crystal & symmetry & system & method & remark & average volume per atom [Å^3/atom] & experimental value \\
\hline
BaCO₃ & R3m, no. 160 & +4.5% uniaxial deformation along [0001] & MACE-MPA-0 (machine-learned potential) & - & 16.5 & unstrained BaCO3 (Pnma): volume = 15.22 Å³/atom (diffraction) \\
Ba₄TeS₃ & Pm3̄m, no. 221 & - & PBEsol & - & 34.5 & - \\
zinc-blende ZnS & F-43m & -2% biaxial strain in the (001) plane & PBEsol & - & 18.8 & unstrained ZnS (F-43m): volume = 19.78 Å³/atom (diffraction) \\
α-CaF₂ & - & - & PBEsol & - & 13.3 & volume = 13.59 Å³/atom (diffraction) \\
NiI & Fm3̄m, no. 225 & - & PBEsol & - & 19.0 & - \\
cubic SrCl₂ & - & -4.5% uniaxial deformation along [111] & PBE+D3 & - & 28.2 & unstrained SrCl2 (Fm-3m): volume = 28.30 Å³/atom (diffraction) \\
SiPt & Pmma, no. 51 & - & PET-OMat-S (machine-learned potential) & doubtful: it relaxed to a cell whose proportions differ from the given one's by over 8% & 15.0 & SiPt (Pnma): volume = 14.79 Å³/atom (diffraction) \\
AuCs & Pm3̄m, no. 221 & -3.6% uniaxial deformation along [001] & PBE+D3(BJ) & - & 37.9 & unstrained AuCs (Pm-3m): volume = 38.60 Å³/atom (293 K, diffraction) \\
rocksalt KBr & Fm3̄m, no. 225 & - & LDA & - & 32.3 & volume = 35.94 Å³/atom (diffraction) \\
O3-CoNaO₂ & - & - & PBE & - & 9.7 & - \\
GaAlP2 & P3m1 & at 8 GPa & PBEsol & - & 18.7 & - \\
rocksalt PbTe & Fm3̄m, no. 225 & - & PBEsol & - & 33.3 & volume = 29.18 Å³/atom (diffraction) \\